First-principles data

ScCsF4 in I-4m2 was studied in DFT-LDA, where its V/N equals 18 Å^3/atom.

Within PBE+D3(BJ), α-quartz SiO2 in P3221 is found to have a calculated min. direct gap of 6.128 eV. In experiments on SiO2 (P42/mnm), the optical gap is 8.75 eV (single crystal, 290 K, optical absorption threshold).

LiC in Immm (+1.5% uniaxial strain along [001]) was studied in PET-MAD-S 1.6 (machine-learned potential), where its V/N equals 12 Å^3/atom. When unstrained LiC (Immm) is measured, the volume is 11.99 Å³/atom (diffraction).

Within r²SCAN, GeO in Cmce is found to have an electron effective mass of 0.39 m_0.

Within r²SCAN, TaSiC2 in P63mc is found to have a ΔEf of 0.0 eV atom⁻¹.

inverse spinel SnMg2O4 in Imma (+4.5% shear strain between [010] and [001]) was studied in LAK (remark: doubtful), where its hole eff. mass (directional harmonic avg.) equals 2.340 m_0.

Within revPBE+D3(BJ), SnSe2 in Pa-3 is found to have a V/N of 24 Å^3/atom. When SnSe2 (P-3m1) is measured, the volume is 25.74 Å³/atom (diffraction).

half-Heusler SnAuSc was studied in PET-OMAD-S (machine-learned potential), where its arithmetic mean of the Voigt and Reuss shear moduli equals 43.55 GPa, its Hill Young's modulus EH equals 113.2 GPa, its C11 equals 134.9 GPa, its C12 equals 73.80 GPa, its C44 equals 55.20 GPa and its polycrystalline Poisson's ratio ν (Hill average) equals 0.300.

Within MACE-MPA-0 (machine-learned potential), Nd2TiAlO6 in P4/mmm (remark: not the ground state) is found to have a bulk elastic modulus of 188 GPa.

Within PET-OMAD-S (machine-learned potential), InTe in Immm is found to have a V/N of 29 Å^3/atom. When InTe (Fm-3m) is measured, the volume is 29.22 Å³/atom (diffraction).

Within PET-OMat-S (machine-learned potential), ordered InAs0.625Sb0.375 in Pmm2 (Pmm2 order with 38% unlike pairs) is found to have a V/N of 32 Å^3/atom.

ordered Si0.5Ge0.5O2 in P63mc was studied in GGA-PBE, where its electron effective mass equals 0.47 m_0.

Within GGA-PBEsol, β-AlAgO2 (-1.2% biaxial strain in the (010) plane) is found to have a calculated energy gap of 0.7 eV. As measured, unstrained AlAgO2 (orthorhombic β, Pna21) has a band gap of 2.95 eV.

NbMo in R-3m was studied in GGA-PBEsol, where its lowest Γ-point phonon frequency excluding acoustic modes (imaginary reported as negative) equals 173.4 cm-1.

Within r²SCAN+rVV10, VTiN2 in P-6m2 (at 4 GPa) is found to have a D(E) averaged from about 0.2 eV below to about 0.2 eV above EF of 0.508 states/eV per atom and a Fermi velocity averaged over the Fermi surface of 2.947 10⁵ m/s.

Within GGA-PBE, Co3AlB in Pm-3m (remark: doubtful) is found to have a D(E) averaged from about 0.2 eV below to about 0.2 eV above EF of 0.533 states/eV per atom and a spin polarization ratio near the Fermi energy of -51.21 %.

Within HSE06@PBE, AlLiO2 in Cmmm is found to have a calculated energy gap of 5.7 eV.

Within rev-vdW-DF2, Pt3ZrSe5Te3 in P3m1 is found to have a V/N of 24 Å^3/atom.

Within GGA-PBE, MoWC in I-4m2 is found to have a D(E) averaged from about 0.2 eV below to about 0.2 eV above EF of 0.414 states/eV per atom.

Ga2InSb3 in P3m1 was studied in DFT-LDA, where its ΔEf equals -0.1 eV atom⁻¹.

Within GGA-PBE, B6AlSb7 in Cm (+2.4% uniaxial strain along [100]) is found to have a lattice parameter a of 17.16 Å, a b of 3.794 Å, a unit cell dimension c of 9.401 Å, a crystallographic density Dx of 5.558 g/cc, an avg. NN distance rNN of 2.326 Å and a shortest center-to-vertex distance in the Sb coordination polyhedron of 2.293 Å.

Within PBE0, PdRb2Cl4 in P4/mmm (+2.4% biaxial strain in the (001) plane) is found to have a calculated min. direct gap of 3.908 eV.

Ge4SnSiN8 in R3m was studied in PW91, where its electron effective mass equals 0.51 m_0.

Within GGA-PBE, δ-AuSn in P63/mmc (+1% uniaxial strain along [1-100]) is found to have a D(E) averaged from about 0.2 eV below to about 0.2 eV above EF of 0.333 states/eV per atom, a Fermi velocity averaged over the Fermi surface of 11.29 10⁵ m/s, a ΔE vs. the undeformed cell of 0.083 meV/atom and a longitudinal stress in uniaxial tension (+) or compression (−) of 0.213 GPa.